compound	symmetry	system	experiment	method	remark	result
Cs2TaBr3ClI2	Fmm2	-	-	PBEsol	-	shear modulus (Hill average) 6.34 GPa; Young's modulus (Hill average) 15.99 GPa; highest zone-centre vibration of the computed cell 297.1 cm⁻¹; energy of mixing from Cs2TaCl4I2 and Cs2TaBr4I2 in the I4/mmm structure 0.996 meV/atom; Poisson's ratio (Hill average) 0.262; longitudinal speed of sound in a polycrystal 1.976 km/s
(110)-oriented Ta2Mo surface	I4/mmm	4.5 Å film	-	r2SCAN+SOC	doubtful: it includes the strain energy of another functional's geometry	surface energy 2.80 J/m2
(110)-oriented Zr4CrZn3 surface	P4/mmm	6.9 Å film	-	HISS	doubtful	work function 4.10 eV
Sn4Ge3	P1	-	-	HSE06	-	density of states within about 0.4 eV of the Fermi level 0.054 states/eV per atom
germanium selenide (GeSe)	R-3m	-	GeSe (Pnma): band gap = 1.0 eV (single crystal, optical absorption)	HSE06	-	calculated band gap 0.22 eV
Mg3Nb6O11	P-3m1	substitutional Ag impurity at the Nb site (Ag_Nb), 1 in 12	-	HSE06	-	calculated widest gap near the Fermi level 0.728 eV; calculated gap between filled and empty levels 0.728 eV
HfTi2VSi8	P1	-	-	r2SCAN	-	lattice constant a 3.532 Å; lattice constant b 7.046 Å; lattice constant c 7.151 Å
HgZn4S3Se2	Imm2	neutral Se-on-S antisite defect (Se_S) (site 3 of 3), 30-atom cell, from the pure elements	-	r2SCAN	-	formation energy 0.19 eV
La2Rh2In	Cmce	-	-	r2SCAN	-	density of states within about 0.4 eV of the Fermi level 0.716 states/eV per atom
CaMnIrGe2	I-4m2	-	-	rVV10	-	calculated band gap 0.00 eV
V2TiMoO8	Cmm2	-	-	MS-PBEl	-	density of states within about 0.4 eV of the Fermi level 0.298 states/eV per atom; spin polarisation near the Fermi level 89.30 %; largest spin moment on one atom 1.531 μB
BaSn2Ge	I-42m	-	-	MS-PBEl	doubtful: it includes the strain energy of another functional's geometry	formation energy -0.42 eV/atom
(100)-oriented LaCuS2 surface	Pnma	14.3 Å film	-	vdW-DF-C09	doubtful: it includes the strain energy of another functional's geometry	surface energy 0.68 J/m2
alpha-cristobalite SiO2	P41212	(001) surface, 12.3 Å film	SiO2 (amorphous): electron affinity = 0.9 eV (300 K, approximate)	N12-SX	-	electron affinity 3.54 eV
TiTaMoAl	P4mm	-	-	r2SCAN+SOC	doubtful: it includes the strain energy of another functional's geometry	formation energy -0.31 eV/atom
MgCd6Se6Te	R3m	neutral Cd vacancy (site 6 of 6), 42-atom cell, from the pure elements	-	HSE06	doubtful: it includes the strain energy of another functional's geometry	formation energy 4.59 eV